First-principles data

r²SCAN run on AgPd5Sc2 in Pbam finished: width of the hyperbolic range of photon energy = 0.00 eV, chroma C* = 6, lightness L* = 82, redness a* = -2, yellowness b* = -6, least plasma energy over polarisations = 4.08 eV
r²SCAN+rVV10 run on stannite copper cadmium tin sulfide(001) surface finished: surface energy = 0.5 J/m²
r²SCAN, averaged at 300 K, over all directions run on sphalerite zinc telluride finished: mean hole mass = 0.51 mₑ; vs measured: hole mass 0.65 m_e (zincblende)
r²SCAN, from the elastic constants run on chalcopyrite magnesium silicon arsenide in I-42d finished: longitudinal sound speed of a polycrystal = 5.50 km/s, shear sound speed of a polycrystal = 3.00 km/s, Debye temperature from the elastic constants = 345 K
r²SCAN run on PSc4Se3 in Cmmm finished: width of the hyperbolic range of photon energy = 0.00 eV, chroma C* = 12, lightness L* = 51, redness a* = 12, yellowness b* = -2, least plasma energy over polarisations = 3.26 eV
r²SCANh run on HgTe (mercury telluride) in F-43m, nonmagnetic calculation finished: volume = 35 Å³ per atom; vs measured: HgTe (F-43m): volume 34.01 Å³/atom (diffraction)
r²SCAN with independent particles and HSE06's gap run on In2SnTe in I-42d finished: spread of the onset of absorption between polarisations = 0.02 eV, electronic permittivity by independent particles = 13.67, limiting solar efficiency of a film 500 nm thick = 15.1 %, absorption coefficient at 589 nm = 40.42 per μm
r²SCAN+rVV10, with independent particles run on rhombohedral Sb2Te3 in R-3m, gap: own, wavelength: 193, period: 100, width: 30, height: 150 finished: film's refractive index n at 193 nm = 1.40, film's extinction coefficient k at 193 nm = 1.22
r²SCAN run on RuZn5 in Immm finished: phonon-limited resistivity at 300 K = 22 μΩ cm
r²SCAN run on PdRb2Te2 in Immm finished: density = 4.97 g/cm³, energy above competing phases = -26 meV/atom, cohesive energy = 2.98 eV/atom
r²SCAN run on post-perovskite IrNaO3 finished: magnetic moment = 0.0 μB per atom
r²SCAN+rVV10 run on In2Sc3Te6 in C2/m finished: plasma frequency along a = 2.05 eV, plasma frequency along b = 1.84 eV, plasma frequency along c = 2.28 eV, highest plasma frequency of any direction = 2.29 eV
r²SCAN+rVV10 run on H2Li3 in R-3m finished: contrast of the reflectance between polarisations at 633 nm = 49 points
Boltzmann equation in r²SCAN+U run on Ca2CuO8Sb2 in C2/m (remark: without scattering by spins) finished: ratio of the best direction's lattice thermal conductivity to the worst's at 300 K by the Boltzmann equation in r2SCAN+U = 2.00, lattice thermal conductivity in its worst direction at 300 K by the Boltzmann equation in r2SCAN+U = 6.35 W/(m K), mean lattice thermal conductivity in r2SCAN+U at 300 K = 9.22 W/(m K)
r²SCAN run on Al2CW3(310) surface in P4132 finished: surface energy = 2.4 J/m²
r²SCAN run on Ag2Mg5 in Ibam finished: ratio of the second-greatest to the greatest of the three principal plasma energies = 0.94, share of sunlight that a flat surface absorbs = 16 %, transmittance of daylight through a film 10 nm thick = 25 %, plasmonic quality −ε1/ε2 at 633 nm = 1.73, reflectance at 633 nm = 83 %, contrast of the reflectance between polarisations at 633 nm = 2 points
the Boltzmann equation for a metal (r²SCAN, scaled by Ziman's formula, with PBEsol's spin-orbit correction) run on Au4Ge4Sr3 in Immm finished: phonon-limited resistivity at 77 K by Ziman's formula in r2SCAN, with any correction for spin-orbit coupling = 13.79 μΩ cm
r²SCAN run on Ca2Ga2Si2Sr in Immm finished: shear modulus = 43 GPa, Young's modulus = 101 GPa
r²SCAN run on O8SnZr3 in P-43m finished: lattice thermal conductivity in its best direction at 300 K by the Boltzmann equation in r2SCAN = 4.08 W/(m K)
Boltzmann equation in r²SCAN, with V's mass set to 200 run on Ca2VO3 in P-3m1, temperature: 300, mass of: V, mass: 200.0 (remark: without scattering by spins) finished: lattice thermal conductivity along b at 300 K by the Boltzmann equation in r2SCAN, with one element's mass changed = 17.99 W/(m K), lattice thermal conductivity along c at 300 K by the Boltzmann equation in r2SCAN, with one element's mass changed = 11.63 W/(m K)
r²SCAN+rVV10 run on Au2Bi2Ca3 in Immm finished: spin polarisation of the current, negative for the minority spin = 0.00 %, root-mean-square Fermi velocity = 3.67 10⁵ m/s, lowest plasma frequency of any direction = 1.48 eV, resistivity times mean free path = 40.6 10⁻¹⁶ Ω m², resistivity times mean free path, along the best axis = 29.4 10⁻¹⁶ Ω m², resistivity times mean free path, along the worst axis = 68.2 10⁻¹⁶ Ω m²
Boltzmann equation in PBEsol run on CrGaO6Te in P42nm, temperature: 300 (remark: without scattering by spins) finished: mean lattice thermal conductivity at 300 K by the Boltzmann equation in PBEsol = 21.19 W/(m K), lattice thermal conductivity in its worst direction at 300 K by the Boltzmann equation in PBEsol = 20.02 W/(m K), ratio of the best direction's lattice thermal conductivity to the worst's at 300 K by the Boltzmann equation in PBEsol = 1.18
r²SCAN run on Ti4N5 in C2/m finished: formation energy = -1.7 eV per atom
HSE06 run on AlAs3Sr3 in Cmce finished: lattice thermal conductivity along a at 300 K by the Boltzmann equation in HSE06 = 1.50 W/(m K), lattice thermal conductivity along b at 300 K by the Boltzmann equation in HSE06 = 1.49 W/(m K), lattice thermal conductivity along c at 300 K by the Boltzmann equation in HSE06 = 1.87 W/(m K), free path beyond which half of the heat is carried at 300 K by the Boltzmann equation in HSE06 = 31.8 nm, mean lattice thermal conductivity with one isotope of each element at 300 K by the Boltzmann equation in HSE06 = 1.62 W/(m K), share of the heat-carrying phonons' scattering that is by four-phonon collisions at 300 K by the Boltzmann equation in HSE06 = 7.0 %